DFT results

| formula | space group | system | theory | remark | result | lab value |
|---|---|---|---|---|---|---|
| MgRb₂STe₂Zn | Cm | - | r²SCAN | without LO-TO splitting | highest optical phonon frequency at Γ 390 cm-1 | - |
| ordered Mg₀.₇₅Zn₀.₂₅S₀.₂₅Te₀.₇₅ | R3m | - | MACE-MPA-0 (machine-learned potential) | - | E_form -0.88 eV/atom | - |
| Ca₃NP | P6₃/mmc | - | LDA | - | cell volume per atom 19.8 A^3/atom | Ca3NP (Pm-3m): volume = 21.16 Å³/atom (diffraction) |
| Sb₂Se₂Te | R3m | ε_[11̄00] = -2.4%, uniaxial | SevenNet-l3i5+D3(BJ) (machine-learned potential) | - | frequency of the lowest Γ-point optical mode (negative values denote imaginary frequencies) 41.35 cm-1 | - |
| CoNbTi₄ | P4/mmm | +4.5% [001]/[100] shear strain | r²SCAN | - | frequency of the lowest Γ-point optical mode (negative values denote imaginary frequencies) 91.95 cm-1 | - |
| ordered Mg₀.₂Zn₀.₈S | R3m | - | PBEsol | - | frequency of the lowest Γ-point optical mode (negative values denote imaginary frequencies) 42.66 cm-1; average electronic part of the relative permittivity 5.670; n∞ (orientational average) 2.381; double refraction (ne − no) -0.027 | - |
| Cs₂PdSe₂ | Immm | in the unit cell of Cs₂PdS₂ | PBEsol | without LO-TO splitting | highest optical phonon frequency at Γ 260 cm-1 | - |
| CGe₃Pb₂Ta₂ | Pmm2 | - | r²SCAN | - | density of states N(E) averaged over approximately EF ± 0.2 eV 0.430 states/eV per atom | - |
| K₂CN₂ (dipotassium cyanamide) | C2/m | - | r²SCAN | - | a 5.781 Å; unit-cell parameter b 5.687 Å; lattice parameter c 5.743 Å; mass per unit volume 2.193 g/cc; mean nearest-neighbour distance 1.853 Å; average distance from C to its 2 nearest neighbors 1.236 Å | a = 5.762, b = 5.669, c = 5.756 Å (X-ray diffraction, on the paper's own axes) |
| BiGaO₂S | P4mm | - | r2SCAN+D3(BJ) | - | cell volume per atom 15.9 A^3/atom | - |
| ordered Cs₀.₅Rb₀.₅BrF | I4mm | - | PBEsol | - | incompressibility 20 GPa | - |
| B3N2P | C222 | at 3 GPa | HSE06 | - | theoretical minimum vertical band gap 2.393 eV | - |
| As₂AuIn | P2/m | - | PET-OMat-S (machine-learned potential) | - | incompressibility 42 GPa | - |
| Ba₂O₆SnZr | Fm3̄m | - | rigid-ion Morse (force field) | - | Γ-point frequency of the computational cell's topmost phonon branch 875.1 cm-1 | - |
| HfTiTaPd | P4mm | - | PBEsol | - | incompressibility 162 GPa | - |
| SrPdSb | P-6m2 | +2% uniaxial strain along [1-100] | PBEsol | - | frequency of the lowest Γ-point optical mode (negative values denote imaginary frequencies) 90.26 cm-1 | - |